A Pd dopant on a Ni site (Pd$_\text{Ni}$) in LaNiN (space group No. 131) (25% Pd doping) was studied in r2SCAN+rVV10, where its density of states within about 0.4 eV of the Fermi level equals 0.435 states/eV per atom.
Nb$_3$Mo$_3$PbGe (space group No. 146) was studied in vdW-DF3-opt1, where its density of states within about 0.4 eV of the Fermi level equals 0.492 states/eV per atom.
Ba$_3$Sr$_3$Mg$_3$Zn$_2$HgN$_3$ (space group No. 47) was studied in DFT-LDA, where its density of states within about 0.4 eV of the Fermi level equals 0.634 states/eV per atom.
A neutral Ti antisite on the Al site (Ti$_\text{Al}$) (next to 8 Al and 4 Nb) in Ti$_3$Nb$_3$Al$_{10}$ (space group No. 65) (32-atom simulation cell) was studied in DFT-LDA, where its density of states within about 0.4 eV of the Fermi level equals 0.612 states/eV per atom.
La substituting for Nb in Nb2AlC MAX phase (space group P63/mmc) (1 in 16) was studied in r2SCAN meta-GGA, where its density of states within about 0.4 eV of the Fermi level equals 0.362 states/eV per atom.
A neutral missing Nb atom (Va$_\text{Nb}$) (site 4 of 4) in Nb$_4$VC$_2$N$_3$ (space group No. 156) (40-atom simulation cell) was studied in HSE06 hybrid DFT, where its density of states within about 0.4 eV of the Fermi level equals 0.294 states/eV per atom.
Heusler MnCo$_2$Ge was studied in BEEF-vdW, where its density of states within about 0.4 eV of the Fermi level equals 0.363 states/eV per atom, its spin polarisation near the Fermi level equals 76.21 % and its largest spin moment on one atom equals 3.026 μB. Experimentally, it has an ordered moment of 3.25 μB (for Mn, XMCD).
Within MVS, NbMo$_2$Si$_6$ (space group No. 21) is found to have a density of states within about 0.4 eV of the Fermi level of 0.238 states/eV per atom.